{"compound": "KAg2AsO4", "space_group": "I-42m", "measured": "a = 5.903, c = 7.082 Å (293 K, diffraction)", "method": "DFT (r2SCAN)", "unit cell dimension a [angstrom]": 5.936, "length of lattice vector c [angstrom]": 6.943, "crystallographic density Dx [g/cm^3]": 5.346, "mean distance to the closest neighbouring atom [angstrom]": 2.008, "smallest interatomic separation [angstrom]": 1.702}
{"compound": "gold(III) oxide", "space_group": "Fdd2", "system": "(0 1 0) face, 6.4 Å film", "method": "DFT (PBEsol)", "electron affinity χ [eV]": 6.42}
{"compound": "indium phosphide", "space_group": "P4/nmm", "system": "two-dimensional crystal, 1 layer", "method": "Vashishta (force field)", "remark": "doubtful: it includes the strain energy of another functional's geometry", "energy of cleavage [J m⁻²]": 1.61}
{"compound": "Al2CO", "space_group": "P-6m2", "method": "DFT (PBE)", "calculated band gap [eV]": 1.98}
{"compound": "TiVGeSi3", "space_group": "C2", "system": "(1 0 0) face, 8.3 Å film", "method": "PBE+rVV10L", "remark": "doubtful: it includes the strain energy of another functional's geometry", "surface energy σ [J m⁻²]": 2.01}
{"compound": "CoCuSn2", "space_group": "P-3m1", "system": "(10-10) surface, 10.3 Å film", "method": "DFT (r2SCAN)", "electronic DOS in a window of about ±0.2 eV centered on the Fermi energy [states/eV per atom]": 0.704}
{"compound": "ordered Zr0.5Ti0.5N", "space_group": "P4/mmm", "system": "(1 1 0) face, 8.9 Å film", "method": "rVV10", "calculated band gap [eV]": 0.00}
{"compound": "ordered Sn0.3Si0.7", "space_group": "I-4m2", "system": "Al on the Sn site (Al_Sn) (next to 4 Sn), 16.7% Al", "method": "DFT (LDA)", "electronic DOS in a window of about ±0.4 eV centered on the Fermi energy [states/eV per atom]": 0.133}
{"compound": "HfSSe", "system": "sheet", "method": "DFT (LDA)", "E_vac − E_VBM [eV]": 5.99}
{"compound": "ordered Hf0.25Zr0.75O2", "space_group": "I-42m", "system": "neutral H at an interstitial site (H_i), 24-atom cell, from the pure elements", "method": "revPBE", "remark": "doubtful: it includes the strain energy of another functional's geometry", "E_f [eV]": 3.07}
{"compound": "ZnFe2O4", "space_group": "I41/amd", "system": "Ni substituting for Fe, 1 in 8", "method": "DFT (PBE)", "unit cell dimension a [angstrom]": 5.928, "length of lattice vector c [angstrom]": 8.552, "⟨d⟩ from the doped site to its 6 NNs [angstrom]": 2.046, "per-atom volume change ΔV/V0 [%]": -2.100}
{"compound": "orthorhombic copper germanium selenide", "system": "(0 1 0) face, 11.9 Å film", "method": "PET-OMat-S (machine-learned potential)", "surface energy σ [J m⁻²]": 0.25}
{"compound": "Ge2SiC", "space_group": "P3m1", "system": "(11-20) face, 3.6 Å film", "method": "DFT (PBE)", "electron affinity χ [eV]": 4.38}
{"compound": "ordered Ta0.5Nb0.5SeTe", "space_group": "P-6m2", "system": "neutral Te on the Se site (Te_Se), 24-atom cell, from the pure elements", "method": "PET-OMat-S (machine-learned potential)", "remark": "doubtful: it includes the strain energy of another functional's geometry", "E_f [eV]": 0.78}
{"compound": "ordered AlP0.5As0.5", "space_group": "R3m", "method": "HSEsol", "calculated min. direct gap [eV]": 2.855}
{"compound": "niobium diselenide", "space_group": "P63/mmc", "system": "two-dimensional crystal, 3 layers", "method": "DFT (LDA)", "electronic DOS in a window of about ±0.2 eV centered on the Fermi energy [states/eV per atom]": 0.629}
{"compound": "CsHSO4", "space_group": "P21/c", "system": "F substituting for O (site 3 of 4), 1 in 16", "method": "DFT (PBEsol)", "unit cell dimension a [angstrom]": 8.311, "b [angstrom]": 5.916, "length of lattice vector c [angstrom]": 11.00, "⟨d⟩ from the doped site to its 2 NNs [angstrom]": 1.712, "per-atom volume change ΔV/V0 [%]": 3.575}
{"compound": "TaNbRu2", "space_group": "P4/mmm", "system": "W substituting for Ta, under -0.8% of biaxial strain in the (001) plane, 25% W", "method": "DFT (PBE)", "electronic DOS in a window of about ±0.4 eV centered on the Fermi energy [states/eV per atom]": 0.865}
{"compound": "B20 cobalt monosilicide", "method": "AM05", "calculated E_LUMO − E_HOMO [eV]": 0.000}
{"compound": "ordered W0.5Mo0.5Se2", "space_group": "C2/m", "method": "PBE+D3(BJ)", "unit cell dimension a [angstrom]": 26.10, "b [angstrom]": 3.277, "length of lattice vector c [angstrom]": 5.677, "crystallographic density Dx [g/cm^3]": 8.348, "mean distance to the closest neighbouring atom [angstrom]": 2.529, "conventional unit cell angle β [degrees]": 102.6}
{"compound": "antifluorite magnesium germanide", "space_group": "Fm-3m", "system": "(1 1 1) face, 7.4 Å film", "method": "HSE06@PBE", "electron affinity χ [eV]": 2.49}
{"compound": "In2GeSiO7", "space_group": "Cm", "method": "DFT (PBEsol)", "remark": "doubtful", "direction-averaged hole mass mh (harmonic mean) [m_0]": 2.344}
{"compound": "Mg2LaTaO6", "space_group": "R-3", "system": "Y substituting for La, 1 in 4", "method": "DFT (PBEsol)", "substitutional energy [eV]": -0.46}
{"compound": "ordered W0.5Mo0.5N", "space_group": "P3m1", "system": "neutral Mo vacancy (V_Mo) (site 2 of 2), 32-atom cell", "method": "DFT (r2SCAN)", "electronic DOS in a window of about ±0.4 eV centered on the Fermi energy [states/eV per atom]": 0.348}